Simulation summary

Q: What does PBEsol give for Hf<sub>6</sub>AlGa (#187)?
A: The reflectance at 589 nm is 54.02 %, the refractive index at 589 nm is 3.249, the refractive index at 193 nm is 1.430, the extinction coefficient at 193 nm is 2.201 and the lowest optical phonon at the zone centre (negative if imaginary) is 74.71 cm⁻¹.

Q: What does PBEsol give for SrPtGa<sub>2</sub>Sn (#107) (P = 10 GPa)?
A: The volume is 19.9 Å³ per atom.

Task: estimate the SevenNet-l3i5 (machine-learned potential) result for Ca<sub>4</sub>Ag<sub>3</sub>Ge (#166) (uniaxial strain ∥ [11-20]: +0.8%).
Answer: volume 25.5 Å³ per atom

Task: estimate the r2SCAN result for TlKIn<sub>2</sub>O<sub>2</sub> (#8).
Answer: density of states within about 0.2 eV of the Fermi level 0.088 states/eV per atom

Task: estimate the PBEsol+U result for Gd<sub>3</sub>Co<sub>2</sub>Zn (#123) (remark: doubtful).
Answer: net moment 3.45 μB per atom

Task: estimate the r2SCAN result for NaFeClBr<sub>3</sub> (#1) (fixed AgFeClBr<sub>3</sub> cell).
Answer: net moment 0.00 μB per atom

Task: estimate the CAM-B3LYP result for Bi2SSe2 (C2/m).
Answer: calculated band gap 3.24 eV

Q: What does AM05 give for TaNbRe<sub>4</sub>Mo<sub>2</sub> (#115) (remark: doubtful: it includes the strain energy of another functional's geometry)?
A: The energy of formation is -0.04 eV per atom.

Task: estimate the r2SCAN result for Hf3Ga2 (P4/mbm) (+2% biaxial strain in the (001) plane).
Answer: volume 19.2 Å³ per atom

Task: estimate the PBEsol result for CsRbIrCl<sub>4</sub>Br<sub>2</sub> (#119).
Answer: elastic constant C13 9.81 GPa, elastic constant C33 16.10 GPa, elastic constant C44 8.39 GPa, largest spin moment on one atom 0.523 μB, Poisson's ratio (Hill average) 0.287 and longitudinal speed of sound in a polycrystal 2.156 km/s

Q: What does PBEsol give for KBaP (#216) (remark: doubtful)?
A: The mean electronic relative permittivity is 6.179 and the long-wavelength refractive index (mean over directions) is 2.486.

Task: estimate the r2SCAN result for Au<sub>2</sub>Ag<sub>3</sub> (#166).
Answer: density of states within about 0.2 eV of the Fermi level 0.261 states/eV per atom

Q: What does r2SCAN give for Pb<sub>4</sub>Zn<sub>2</sub>Se<sub>5</sub>Te (#156) (fixed Cd<sub>4</sub>Zn<sub>2</sub>Se<sub>5</sub>Te cell)?
A: The mean distance to the nearest neighbour is 2.612 Å and the mean distance from the Pb site to its 4 nearest neighbours is 2.762 Å.

Task: estimate the OFR2 result for Ru2In3Pb (Pmmm) (remark: doubtful: it includes the strain energy of another functional's geometry).
Answer: energy relative to the Fmmm order 1.044 meV/atom

Q: What does PBEsol give for Mn<sub>2</sub>FeAl<sub>3</sub> (#123) (-2% (001) biaxial strain)?
A: The density of states within about 0.4 eV of the Fermi level is 0.867 states/eV per atom, the largest spin moment on one atom is 2.030 μB, the magnetocrystalline anisotropy (positive for an easy axis) is 0.069 meV/atom, the magnetocrystalline anisotropy per volume (positive for an easy axis) is 0.916 MJ/m³, the orbital moment of the most magnetic element is 0.037 μB and the mean in-plane stress, positive in tension is -3.865 GPa.

Task: estimate the r2SCAN result for La<sub>6</sub>As<sub>2</sub>SbBi<sub>3</sub> (#12).
Answer: volume 34.1 Å³ per atom

Q: What does r2SCAN give for Sr<sub>2</sub>Lu<sub>2</sub>O<sub>5</sub> (#123)?
A: The volume is 16.0 Å³ per atom.

Task: estimate the PET-OMat-S (machine-learned potential) result for FeCoMn (#62).
Answer: shear modulus (Hill average) 125.1 GPa, Young's modulus (Hill average) 283.9 GPa, Poisson's ratio (Hill average) 0.135, longitudinal speed of sound in a polycrystal 5.709 km/s, transverse speed of sound in a polycrystal 3.708 km/s and elastic Debye temperature 556.0 K

Measurements on unstrained In2Ge2O7 (C2/m) find a volume of 12.73 Å³/atom (300 K, diffraction).
Task: estimate the PBEsol result for thortveitite-type In2Ge2O7 (C2/m) (-3.6% biaxial strain in the (100) plane).
Answer: volume 12.6 Å³ per atom

Task: estimate the LAK result for In4PSb3 (I-42m) (remark: doubtful: the gap is so narrow that the bands may be crossed or inverted).
Answer: calculated smallest direct gap 0.134 eV

Task: estimate the EAM (force field) result for CoCu<sub>6</sub> (#166).
Answer: shear modulus (Hill average) 51.36 GPa, Young's modulus (Hill average) 136.8 GPa, elastic constant C11 229.8 GPa, elastic constant C12 102.2 GPa, elastic constant C13 80.81 GPa and elastic constant C33 237.8 GPa

Q: What does PBEsol give for RuIrCo (P3m1) (at 12 GPa) (remark: doubtful)?
A: The magnetocrystalline anisotropy (positive for an easy axis) is 0.114 meV/atom and the magnetocrystalline anisotropy per volume (positive for an easy axis) is 1.492 MJ/m³.

Q: What does r2SCAN+D4 give for C8H6Te2 (P21/c) (remark: doubtful)?
A: The hole mass (harmonic mean over directions) is 1.548 m_e.

Q: What does r2SCAN give for CoNi<sub>3</sub>Si<sub>4</sub> (#146) (+1% (11-20) biaxial strain)?
A: The strain normal to the (11-20) plane is -0.948 %.